| Formula | Space group | Case | Method | Result |
|---|---|---|---|---|
| Mg2Si2As3P | C2, monoclinic | - | r²SCAN+rVV10 | V/N 22.5 Å³/atom |
| cubic zinc telluride | - | neutral zinc vacancy (V_Zn), Zn-rich limit | r²SCAN+rVV10 | ΔEf 2.51 eV |
| Gd3AlO6 | Cmc21 | - | HSE06 | calculated smallest direct band-gap energy Eg,dir 5.91 eV |
| Cs2NiO2 | I4/mmm | - | HSE06 | calculated smallest direct band-gap energy Eg,dir 4.23 eV |
| Ta5Ge | Cmmm, orthorhombic | - | r2SCAN | crystal elongation from the Wulff construction 1.09; flatness of the equilibrium crystal shape 1.05; Wulff-averaged surface energy 2.349 J/m^2; formation energy of a 5-nanometer particle 0.209 eV atom⁻¹; sphericity of the Wulff shape 0.94 |
| molybdenum | Pm-3n, cubic | - | r²SCAN+rVV10 | magnetic moment per atom 0.00 μB per atom |
| La2Sr2O5 | Cmce, orthorhombic | - | an estimate of Ce³⁺'s light (r²SCAN+U ΔSCF and a learned potential's force constants) | estimated Stokes shift for trivalent cerium 0.30 eV; est. emission FWHM per band (Ce³⁺ doublet, 300 K) 230 meV |
| FeKH4P4O14 | P-1, triclinic | - | r²SCAN+rVV10 | magnetic moment per atom 0.00 μB per atom |
| ZnAl2O4 spinel | Fd-3m | (100) surface | r2SCAN | ionization energy 6.10 eV |
| SnSb3 | R-3m | (10-11) surface | r²SCAN+rVV10 | work function 4.34 eV |
| OsMo5Nb6 | Immm, orthorhombic | - | r2SCAN | modulus of rigidity (G) 98 GPa; E 259 GPa |
| Al3O3N | R-3m, rhombohedral | - | r2SCAN | V/N 9.1 Å³/atom |